Simulation summary

cubic CaGeO3 perovskite | MVS | calculated band gap: 2.4 eV
ordered Hf0.75Ti0.25O2 in C2/m, -2.4% biaxial strain in the (001) plane, other dimensions held | HSE06 hybrid DFT | calculated band gap: 4.5 eV
InGaAlAs3 in P3m1, -3% uniaxial strain along [0001] | r2SCAN+D3(BJ) | calculated band gap: 0.7 eV
CaGeTe2 in Pm | evGW0@PBEsol | calculated band gap: 1.3 eV
ScCuS2 in P3m1 | r2SCAN+D3(BJ)-ATM | calculated band gap: 1.1 eV [experiment: band gap 1.8 eV (optical absorption)]
Sr4SnTe5 in I4/mmm, -0.75% uniaxial strain along [001] | DD-RSH-CAM | calculated band gap: 1.2 eV
PtCoO2 delafossite, +0.75% shear strain between [0001] and [11-20] | GAM | calculated band gap: 0.0 eV [experiment: unstrained PtCoO2 (delafossite 3R, R-3m): band gap 0 eV (metallic, no gap)]
Y2Se3 in R-3m | optPBE-vdW | calculated band gap: 1.8 eV
Ti5MoN6 in P-62m, on the lattice of W5MoN6 | BEEF-vdW | calculated band gap: 0.0 eV
thortveitite-type Cd2V2O7 | HSE06 hybrid DFT | calculated band gap: 3.9 eV
Mg2La2Cu2Si3Ge in C2, on the lattice of Mg2La2Ag2Si3Ge | vdW-DF-cx | calculated band gap: 0.0 eV
Zn4Al in Cmmm | GAM (remark: doubtful: it relaxed to a cell whose proportions differ from the given one's by over 8%) | calculated band gap: 0.0 eV
CoGe2 in Cmce, +5.4% shear strain between [001] and [100] | DFT (PBEsol) | calculated band gap: 0.0 eV [experiment: unstrained CoGe2 (phase not stated): band gap 0 eV (metallic, no gap)]
3C-SiC in F-43m, +2.25% shear strain between [110] and [001] | DD-RSH-CAM | calculated band gap: 2.3 eV [experiment: unstrained SiC (β, sphalerite, F-43m): band gap 2.3 eV (298 K)]
AlZr2Ti in P4/mmm | HSE06 hybrid DFT | calculated band gap: 0.0 eV
GaAl3As2PSb in Cm | r2SCAN meta-GGA | calculated band gap: 0.9 eV
La3Zn3SiGe2 in R32 | HSEsol | calculated band gap: 0.0 eV
BiSb3P4S4 in P1 | M06-SX | calculated band gap: 1.7 eV
ilmenite-type NaNbO3 in R-3 | vdW-DF2 | calculated band gap: 3.9 eV [experiment: NaNbO3 (Pbcm): band gap 3.4 eV (approximate typical value)]
CaLa2Pd3 in P4/mmm | HSE06 hybrid DFT | calculated band gap: 0.0 eV
Nb2AlN in P63/mmc | HSE06 hybrid DFT | calculated band gap: 0.0 eV
ordered HgSe0.2Te0.8 in I-4m2 | r2SCAN+D3(BJ)+SOC | calculated band gap: 0.0 eV
YTi2Al9 in P-3m1 | DFT (PBEsol) | calculated band gap: 0.0 eV
Fe2Rh in Fd-3m | r2SCAN+SOC | calculated band gap: 0.0 eV
Cd4SnTe5 in R-3m, on the lattice of Pb4SnTe5 | HSE06 hybrid DFT | calculated band gap: 0.0 eV
Au3Si in Pm-3m | HSE06 hybrid DFT | calculated band gap: 0.0 eV
TiNbAl6 in P4/mmm | HSE06 hybrid DFT | calculated band gap: 0.0 eV
GeP in P-6m2 | r2SCAN+D3(BJ) | calculated band gap: 0.0 eV [experiment: GeP (C2/m): band gap 0.9 eV]
ScRhSi in P-62m | PBEsol+DMFT | calculated band gap: 0.0 eV
CdInAlSe3Te in P1, +2.4% uniaxial strain along [100] | PBEsol+D3(BJ) | calculated band gap: 1.2 eV
Ge6Se2Te3S in C2, on the lattice of Sn6Se2Te3S | r2SCAN meta-GGA | calculated band gap: 0.8 eV
MgHg2Zn3S6 in P3m1 | HSE06 hybrid DFT | calculated band gap: 1.9 eV